Calculations on Hf1 P2 Sb2 Zr3 in P3m1, #156 ((10-10) biaxial strain, ε = -1.5%) with DFT (r2SCAN) yield a calculated band gap of 0.00 eV. Calculations on lanthanum fluoride in P63/mmc, #194 (+1% uniaxial deformation along [0001]) with DFT (PBEsol) yield a calculated band gap of 6.17 eV. Measurements on unstrained LaF3 (P-3c1) find a band gap of 9.7 eV. With r²SCAN+D3(BJ), we obtain for SiH8 in I-4m2 (at 2 GPa) a calculated band gap of 7.17 eV. Calculations on BaAuBi in P63/mmc with hybrid DFT (HSE06) yield a calculated band gap of 0.00 eV. Calculations on beta-gallium(II) sulfide in P63/mmc, #194 with DFT (LDA) yield a calculated band gap of 1.54 eV. As measured, it has a band gap of 2.5 eV. With hybrid DFT (HSE06), we obtain for scandium manganese cadmium carbide (Sc2MnCdC) in P4/mmm, #123 (constrained to the Sc2MnAuC lattice) a calculated band gap of 0.00 eV. Calculations on ZrPd2O6 in P-31m with DFT (r2SCAN) yield a calculated band gap of 1.48 eV. With vdW-DF-cx, we obtain for Ga2 Se1 Te1 in P3m1, #156 (ordering with P3m1 symmetry, 0% of pairs unlike) a calculated band gap of 0.51 eV. In experiments on GaTe0.5Se0.5 (alloy, monoclinic, C2/m), the band gap is 1.8 eV (nanostructure, photoluminescence). Calculations on S4 Te3 Y4 in C2/m, #12 with hybrid DFT (HSE06) yield a calculated band gap of 2.16 eV. With DFT (PBEsol), we obtain for tetragonal SrSnO3 in I4/mcm (-3.6% uniaxial strain along [110], other dimensions held) a calculated band gap of 2.23 eV. As measured, unstrained SrSnO3 (Pnma) has a band gap of 3.93 eV. Calculations on Co2BiCu2In intermetallic in P3m1, #156 with DFT (PBEsol) yield a calculated band gap of 0.00 eV. With MS-B86bl, we obtain for NbWPtCu intermetallic in Pmm2, #25 a calculated band gap of 0.00 eV.